Computed values

tantalum niobium carbide TaNb4C5 (P-6m2) / PET-OMat-S (machine-learned potential) / Hill shear modulus 85.77 GPa / E_VRH 232.4 GPa / single-crystal elastic constant C11 416.0 GPa / single-crystal elastic constant C12 174.2 GPa / single-crystal elastic constant C13 168.2 GPa / single-crystal elastic constant C33 570.5 GPa
niobium arsenide (I4_1md), on the lattice of NbP / GGA-PBE / Hill shear modulus 106.5 GPa / E_VRH 279.8 GPa / single-crystal elastic constant C11 384.9 GPa / single-crystal elastic constant C12 229.5 GPa / single-crystal elastic constant C13 190.4 GPa / single-crystal elastic constant C33 298.7 GPa
rocksalt cadmium(II) oxide / GGA-PBEsol (remark: doubtful) / incompressibility 143 GPa [experiment: bulk modulus 147 GPa (powder, high-pressure X-ray diffraction)]
cuprous sulfide (Pn-3m), +3% biaxial strain in the (001) plane / B3PW91 / theoretical smallest direct gap 2.285 eV [experiment: Cu2S (γ (chalcocite), P21/c): smallest direct gap 1.7 eV (film, 300 K, transmission and reflection)]
cadmium zinc aluminum oxide CdZnAl4O8 (F-43m), +4.5% uniaxial strain along [110] / LDA (remark: doubtful) / hole effective mass (harmonic mean over directions) 0.871 m_0
La-Ni-Zn compound LaNiZn2 (Cmmm) / GGA-PBEsol / ΔH_f -0.35 eV/atom
magnesium zinc sulfide MgZn4S5 (R3m), +3% biaxial strain in the (0001) plane, other dimensions held / GGA-PBE / mean nearest-neighbor separation 2.396 Å / shortest bond length from S to its first coordination sphere 2.380 Å / longest S bond length in the first coordination shell 2.504 Å
rocksalt zirconium mononitride (Fm-3m) / LAK / single-crystal elastic constant C44 119.2 GPa / ν (Hill average) 0.253 / longitudinal acoustic velocity (polycrystalline average) 7.967 km s⁻¹ / transverse sound velocity v_t of the polycrystalline aggregate 4.583 km s⁻¹ / Debye temperature derived from elastic moduli 655.3 K [experiment: C44 138 GPa (rock salt), Poisson's ratio 0.22 (sound velocity), Debye temperature 515 K (B1, calorimetric, computed per mole of metal atoms only, low-temperature specific heat)]